Simulation summary

## Ga2Li4Zn (R3m, #160)
r²SCAN results
shear modulus: 37 GPa
Young's modulus: 87 GPa

## BeTe (F-43m), carriers: holes
PBEsol, with HSE06's band energies results
hole mobility from full matrix elements, along the best axis: 520 cm²/(V s)
weighted hole mobility, the mobility times the density-of-states mass to the power 3/2: 260 cm²/(V s)
momentum relaxation time of holes: 120 fs
size of the Seebeck coefficient with 10¹⁸ holes per cm³, by that model: 380 μV/K
acoustic phonons' share of the holes' resistance, to the nearest 5%: 30 %
holes' density-of-states mass on HSE06's bands: 0.64 mₑ

## Bi4O13Si3Sr (P6_3, #173)
r²SCAN results
net moment: 0.00 μB/atom

## Te2Y (P-3m1, #164)
r2SCAN+D4 results
net moment: 0.00 μB/atom

## Al2IrRh (Fm-3m, #225)
r²SCAN results
shear modulus: 113 GPa
Young's modulus: 293 GPa

## O3RhY (Cmcm, #63), temperature: 300
Boltzmann equation in PET-MAD, on a structure that the potential relaxed and DFT didn't results
share of the lattice thermal conductivity that is tunnelling between modes at 300 K by the Boltzmann equation in a learned potential: 1.28 %
share of the heat-carrying phonons' scattering that is by four-phonon collisions at 300 K by the Boltzmann equation in a learned potential: 3.6 %
free path beyond which half of the heat is carried at 300 K by the Boltzmann equation in a learned potential: 42.8 nm
lattice thermal conductivity along a at 300 K by the Boltzmann equation in a learned potential: 31.15 W/(m K)
lattice thermal conductivity along b at 300 K by the Boltzmann equation in a learned potential: 17.33 W/(m K)
lattice thermal conductivity along c at 300 K by the Boltzmann equation in a learned potential: 23.71 W/(m K)

## GeSrZn4 (P-6m2, #187), (20-21) surface
r²SCAN results
surface energy: 0.68 J/m2

## Be4Ge4Hf3Lu (Fmm2, #42)
r²SCAN results
phonon-limited resistivity at 300 K along the best direction in r2SCAN: 14.85 μΩ cm
ratio of the highest to the lowest resistivity by direction in r2SCAN: 1.20
phonon-limited resistivity at 77 K by Ziman's formula in r2SCAN: 2.22 μΩ cm
rise of the phonon-limited resistivity with temperature at 300 K in r2SCAN: 0.389 % per K
Drude lifetime of the electrons at 300 K: 19.2 fs
plasma energy in r2SCAN: 3.93 eV

## ordered CdSnSb0.5P1.5 (C2, #5)
r2SCAN+rVV10 results
energy of formation: -0.11 eV/atom

## RhSbSe (Pbca, #61)
r²SCAN results
volume: 20.4 Å³/atom

## Ba3CeSe7 (Imm2, #44)
r2SCAN+rVV10 results
net moment: 0.00 μB/atom

## ordered Zr0.75Ti0.25NbO3N (P1, #1)
HSE06, of the electrons alone, at long wavelengths results
refractive index: 2.539
birefringence: 0.211

## AgCuO3 (Cc, #9)
r²SCAN results
volume: 11.1 Å³/atom

## BHf4N3 (Pm-3m, #221), spin-orbit: if heavy
the bands' velocities (r2SCAN, with PBEsol's spin-orbit correction) results
plasma energy in r2SCAN, with any correction for spin-orbit coupling: 5.65 eV

## W3Ge (Pm-3n), (310) surface
r²SCAN results
work function: 4.52 eV

## dilithium oxide (I4_1/amd, #141)
r²SCAN results
bulk modulus: 62 GPa
observed: Li2O (Fm-3m): bulk modulus = 82 GPa (300 K, from elastic constants by inelastic neutron scattering)